Calculated properties

## TcLi$_{2}$F$_{6}$ (No. 136)
r2SCAN+rVV10 results
bulk modulus B: 60 GPa

## rock-salt zirconium carbide (No. 225)
PBEsol results
bulk modulus B: 237 GPa
lab value: bulk modulus = 223 GPa (cubic, 293 K, polycrystal average from single-crystal data)

## Re$_{2}$N (No. 194)
LDA results
bulk modulus B: 443 GPa
lab value: bulk modulus = 401 GPa (powder, experimental bulk modulus from cited work)

## Zr$_{3}$GaN$_{4}$ (No. 221)
r2SCAN+rVV10 results
bulk modulus B: 240 GPa

## Sr$_{6}$GeO$_{8}$ (No. 225)
r2SCAN results
bulk modulus B: 97 GPa

## Hf3B4 (Immm)
r2SCAN results
bulk modulus B: 223 GPa

## B2 GaIr
r2SCAN results
bulk modulus B: 246 GPa

## AuMo7Se16 (P1)
r2SCAN+rVV10 results
bulk modulus B: 44 GPa